First-principles data

Calculations on SnZrS2Se2 (P2221) (superlattice with a 2 + 2 repeat) with PBE yield a mean interatomic distance between tin and its 4 nearest neighbouring atoms of 2.502 Å.
Calculations on the sodium silver oxide NaAgO (P-42m) (superlattice with a 2 + 2 repeat) with TPSS (remark: doubtful: it includes the strain energy of another functional's geometry) yield an enthalpy of formation of -0.57 eV atom⁻¹.
Experimentally, ScBO3 (R-3c) has a volume of 9.93 Å³/atom (diffraction). With MACE-MPA-0 (machine-learned potential), we obtain for calcite-type scandium borate an average volume per atom of 10.3 Å3/atom.
Calculations on the zirconium titanium molybdenum nitride ZrTiMo2N4 (Pmm2) (superlattice with a 1 + 1 repeat) with PET-MAD-S 1.6 (machine-learned potential) yield an average volume per atom of 10.3 Å3/atom.
Calculations on a sheet of InGaTe2 (two layers, parallel, Te over a hollow) with LDA yield a binding energy per unit area between the two layers of 0.163 J/m2.
In experiments on Sn0.25Ge0.75S (Pnma), the band gap is 1.4 eV (nanostructure, diffuse reflectance). Calculations on ordered Sn0.25Ge0.75S (Pm) with B3PW91 (remark: doubtful) yield a calculated E_gap of 0.96 eV.
With PBEsol, we obtain for intermetallic Fe4CoNiPt2 (Pmmm) (superlattice with a 2 + 2 repeat) an average volume per atom of 12.2 Å3/atom.
Calculations on a nanosheet of tantalum disulfide (bilayer, 180° twist, S above a hollow site) with LDA yield a work function of 6.21 eV.
Calculations on ordered Hf0.5Zr0.5O2 (Pc) with vdW-DF-cx yield an average volume per atom of 11.5 Å3/atom.
With PBEsol, we obtain for Fe2TeSeS2 (Pm) (superlattice with a 1 + 1 repeat) (remark: doubtful: the gap is so narrow that the bands may be inverted) a conduction-band effective mass of 1.65 m₀.
With PBE+D4, we obtain for CuAuAgIn (P4/mmm) (1 + 1 superlattice) an enthalpy of formation of -0.04 eV atom⁻¹.
With PBE+D3, we obtain for a nanosheet of indium monotelluride (bilayer, one layer rotated by 180°, Te directly above In) a CBM depth below vacuum of 4.09 eV.